Calculated properties

Task: estimate the revPBE result for AuCrO$_2$ [#166].
Answer: calculated largest gap near E$_F$ 0.719 eV and calculated HOMO-LUMO energy gap ΔE$_{HL}$ 0.719 eV

Task: estimate the HSEsol result for Na$_2$CoGaO$_4$ [#12].
Answer: calculated largest gap near E$_F$ 4.128 eV and calculated HOMO-LUMO energy gap ΔE$_{HL}$ 4.128 eV

Task: estimate the PBEsol result for a neutral vacancy on the gallium sublattice in Al2GaInO6 [R3] (periodic cell with 40 atoms).
Answer: calculated largest gap near E$_F$ 2.880 eV and calculated HOMO-LUMO energy gap ΔE$_{HL}$ 0.000 eV

In the lab, LiO (P63/mmc) shows an optical gap of 3.0 eV (powder, 295 K, UV/Vis diffuse reflectance).
Task: estimate the PBEsol+D3(BJ) result for hexagonal LiO.
Answer: calculated largest gap near E$_F$ 2.020 eV and calculated HOMO-LUMO energy gap ΔE$_{HL}$ 2.020 eV

In the lab, Ga0.5Al1.5O3 (alloy, R-3c) shows a band gap of 7.88 eV (film, XPS energy-loss onset).
Task: estimate the HSE06 result for lead on the gallium site (Pb$_{\mathrm{Ga}}$) in ordered Ga$_{0.5}$Al$_{1.5}$O$_3$ [#146] (substituted fraction x = 1/4).
Answer: calculated largest gap near E$_F$ 2.265 eV, calculated HOMO-LUMO energy gap ΔE$_{HL}$ 1.163 eV, net spin magnetization integrated over the cell 0.988 μ_B and maximum site-projected spin moment 0.249 μ_B

Q: What does revPBE give for Li$_2$Sr$_2$CTe [#31]?
A: The calculated largest gap near E$_F$ is 0.645 eV and the calculated HOMO-LUMO energy gap ΔE$_{HL}$ is 0.645 eV.

Q: What does PBE+D3(BJ) give for ordered Ge$_{1.5}$Si$_{1.5}$N$_4$ [#6]?
A: The calculated largest gap near E$_F$ is 3.317 eV and the calculated HOMO-LUMO energy gap ΔE$_{HL}$ is 3.317 eV.

Experimentally, undoped ZnTe (F-43m) has a band gap of 2.26 eV (bulk).
Q: What does LDA give for As substituting for Te in ZnTe [F-43m] (12.5% As)?
A: The calculated largest gap near E$_F$ is 1.028 eV and the calculated HOMO-LUMO energy gap ΔE$_{HL}$ is 0.000 eV.

Q: What does LDA give for In$_2$GaAl$_3$N$_6$ [#8]?
A: The calculated largest gap near E$_F$ is 1.881 eV and the calculated HOMO-LUMO energy gap ΔE$_{HL}$ is 1.881 eV.

Task: estimate the r²SCAN result for a neutral silicon vacancy defect (Vac$_{\mathrm{Si}}$) in ordered Ge$_{0.5}$Si$_{0.5}$O$_2$ [#113] (24 atoms per supercell).
Answer: calculated largest gap near E$_F$ 3.264 eV and calculated HOMO-LUMO energy gap ΔE$_{HL}$ 0.000 eV

Q: What does LDA give for a neutral oxygen vacancy defect (Vac$_{\mathrm{O}}$) (site 2 of 6) in Hf$_3$Zr$_3$N$_4$O$_6$ [#8] (32 atoms per supercell)?
A: The calculated largest gap near E$_F$ is 1.777 eV and the calculated HOMO-LUMO energy gap ΔE$_{HL}$ is 0.702 eV.

Q: What does LAK give for a neutral H interstitial in Na2Si2Se5 [Cmcm] (36-atom cell)?
A: The calculated largest gap near E$_F$ is 2.864 eV and the calculated HOMO-LUMO energy gap ΔE$_{HL}$ is 0.000 eV.

Q: What does r2SCAN+D3(BJ) give for selenium on the bromine site (Se$_{\mathrm{Br}}$) in ordered CdCl$_{1.5}$Br$_{0.5}$ [#156] (substituted fraction x = 1/4)?
A: The calculated largest gap near E$_F$ is 2.522 eV and the calculated HOMO-LUMO energy gap ΔE$_{HL}$ is 0.000 eV.

Task: estimate the HSE06 result for a neutral indium vacancy defect (Vac$_{\mathrm{In}}$) (site 2 of 2) in InGaAlN$_3$ [#156] (36 atoms per supercell) (remark: doubtful).
Answer: calculated largest gap near E$_F$ 0.568 eV

Q: What does PBE give for GeSi$_2$N$_4$ [#6]?
A: The calculated largest gap near E$_F$ is 3.719 eV and the calculated HOMO-LUMO energy gap ΔE$_{HL}$ is 3.719 eV.

In the lab, undoped C (diamond, Fd-3m) shows a band gap of 5.5 eV.
Q: What does SCC-DFTB+LJ (tight binding) give for a neutral lattice vacancy (Vac$_{\mathrm{C}}$) in rhombohedral graphite (C) [#166] (32 atoms per supercell) (remark: doubtful: the moment doesn't fit the electron count, so bands are partly filled on this k-mesh)?
A: The calculated largest gap near E$_F$ is 0.497 eV and the calculated HOMO-LUMO energy gap ΔE$_{HL}$ is 0.000 eV.